Within r²SCAN, the (210) surface of PtSbP (P2_13, No. 198) is found to have a γ_surf of 1.35 J m-2.
BiCd2Te4 (R-3m) was studied in r²SCAN+rVV10, where its formation energy equals -0.24 eV/atom.
CoFeAs (P-62m, No. 189) was studied in r²SCAN, where its volume equals 12.5 Å³ per atom.
Within r²SCAN, wittichenite (Cu3BiS3) is found to have a volume of 19.2 Å³ per atom. Experiment gives it a volume of 19.26 Å³/atom (diffraction).
CsY10O10 (I4/mmm) was studied in r²SCAN+rVV10, where its formation energy equals -3.02 eV/atom.
Hf19C12Te5 (P-62m) was studied in r²SCAN (remark: with most of the surface rearranged), where its Wulff-shape surface energy Σγ_hkl A_hkl/ΣA_hkl equals 0.40 J m-2, its proportion of the equilibrium particle surface occupied by the dominant facet type equals 85 %, its ECS flatness equals 10.17, its crystal elongation from the Wulff construction equals 1 and its Wulff shape sphericity Ψ equals 0.43.
Zr5Ge4 (Cmce) was studied in r²SCAN, where its formation energy equals -0.89 eV/atom.
CuAg3Na20Ge8Se28 (P2, No. 3) was studied in HSEsol, where its formation energy equals -0.84 eV/atom.